DFT results

crystal & space group & theory & V/N [Å³/atom] & expt. \\
\hline
TaZrAs$_{2}$ & #187 & GGA-PBEsol & 19 & - \\
silver indium disulfide & #156 & PET-OMAD-S (machine-learned potential) & 21 & AgInS2 (R-3m): volume 19.76 Å³/atom (diffraction) \\